| crystal | symmetry | case | theory | remark | net moment [μB/atom] | measured |
|---|---|---|---|---|---|---|
| tetragonal Fe7Pt | I4/mmm, No. 139 | - | PBEsol+SOC | - | 2.35 | - |
| tetragonal EuOBr | P4/nmm, No. 129 | - | HSE06+D3(BJ) | - | 2.00 | - |
| orthorhombic Fe5Co6In | Immm, No. 71 | - | PBEsol | - | 1.94 | - |
| tetragonal Mn2RuGaN | P4/mmm, No. 123 | - | LDA | - | 0.61 | - |
| tetragonal EuSrTi2O6 | I-42m, No. 121 | (001) biaxial strain, ε = +0.75% | PBEsol | - | 0.68 | - |
| trigonal AgCoRhF6 | P312, No. 149 | - | HSE06 | - | 0.33 | - |
| tetragonal PrAgAl3 | I4mm, No. 107 | +1.5% (100) biaxial strain, out-of-plane dimension fixed | PBEsol+U | - | 0.41 | - |
| cubic V3Zn | Pm-3m, No. 221 | FM spin arrangement | optB88-vdW | doubtful | 0.17 | - |
| monoclinic CoNi2Cu3Al6 | Pm, No. 6 | (001) biaxial strain, ε = +4.5% | r²SCAN | - | 0.07 | - |
| cubic K2RuI6 | Fm-3m, No. 225 | - | SCAN+rVV10 | - | 0.22 | - |
| cubic Mn2CoSn | F-43m, No. 216 | P = 20 GPa | HSE06 | doubtful: the cells may be in different spin or electronic states, so their differences needn't come from the stated change | 0.54 | Mn2CoSn (F-43m) at ambient pressure: saturation moment per atom = 0.745 μB (polycrystal, 5 K, SQUID) |
| orthorhombic HfMo2VO8 | C222, No. 21 | - | SCAN | not the ground state | 0.42 | - |